Simulation summary

crystal  space group  case  functional  remark  result  expt.
W2Mo2S7Se  P3m1  -  GFN1-xTB (tight binding)  doubtful: it relaxed to a cell whose proportions differ from the given one's by over 8%  bulk elastic modulus 58 GPa  -
GaSc3O6  R3  +1% biaxial strain in the (0001) plane  PBEsol  -  atomic volume 11.2 Å^3/atom  -
LaAlO3  Imma  -  PET-OMat-S (machine-learned potential)  -  atomic volume 11.1 Å^3/atom  LaAlO3 (Pm-3m): volume = 11.08 Å³/atom (diffraction)
Hf₃SnO₈  P4̄m2  -  PBE  -  density ρ 9.465 g/cm^3; mean distance to the closest neighbouring atom 2.055 Å; cell length a 3.593 Å; lattice parameter c 10.63 Å; mean Sn-site bond distance (CN = 4) 2.068 Å  -